[DFT-PBE] anatase-type ZrO2 in I41/amd: calculated energy band gap = 3.80 eV; vs experiment: ZrO2 (P21/c): band gap 5.5 eV